First-principles data

Formula & Space group & Theory & Volume [Å³/atom] & experiment \\
\hline
trigonal indium(I) selenide & P-3m1 & r2SCAN+rVV10 & 26.7 & - \\
rhombohedral B2 Cr1 In1 O6 & R-3 & r2SCAN+U & 9.6 & - \\
orthorhombic ordered ZrSn$_{1.5}$Si$_{0.5}$ & Pmma & r²SCAN & 21.6 & - \\
tetragonal Ag1 In2 Sc1 & P4/mmm & r²SCAN & 21.0 & - \\
monoclinic Cs1 Sb1 Se2 & P2$_{1}$/c & r²SCAN & 36.9 & volume 35.65 Å³/atom (diffraction) \\
monoclinic lithium zinc germanate & Pc & HSE06 & 10.9 & - \\
Chevrel-phase YMo$_{6}$S$_{8}$ & - & r²SCAN & 18.2 & - \\
Mg2Pd & Fd-3m & r²SCAN & 18.1 & - \\
cubic Hg1 Y1 & Pm-3m & revTPSS & 25.0 & volume 24.96 Å³/atom (diffraction) \\
Rh3CuAl2 & P4/mmm & r²SCAN & 13.0 & - \\
tetragonal Ge1 In2 Te4 & I-4 & r2SCAN+rVV10 & 36.1 & - \\
cubic Co3 Ga7 & Im-3m & r²SCAN & 14.7 & - \\
CrB-type zirconium monosilicide & - & r²SCAN & 17.6 & volume 17.49 Å³/atom (diffraction) \\
Ta10Al6B & P-31m & r²SCAN & 16.3 & - \\
monoclinic Ag1 F1 O1 & P2$_{1}$/c & r²SCAN & 13.4 & - \\
orthorhombic As3 Bi1 Pd4 & Imm2 & r2SCAN+rVV10 & 18.2 & - \\
LiCu2Se2 & P-4m2 & r²SCAN & 19.2 & - \\
orthorhombic Be1 Hg2 Te3 & Cmc2$_{1}$ & HSE06 & 30.2 & - \\
Nd2Ga2Se & R-3m & HSE06 & 24.2 & - \\
tetragonal Mg4 Zr3 & I4/mmm & r²SCAN & 22.6 & - \\
monoclinic N6 Ti1 Zr5 & C2/m & r²SCAN & 11.7 & - \\
monoclinic Ba1 In4 Te7 & Pc & r2SCAN+rVV10 & 37.6 & - \\
tetragonal Cr1 Fe1 O6 Te1 & P4$_{2}$nm & r²SCAN & 10.6 & - \\
monoclinic Cr1 La2 O6 & C2/c & r²SCAN & 14.2 & volume 14.26 Å³/atom (diffraction) \\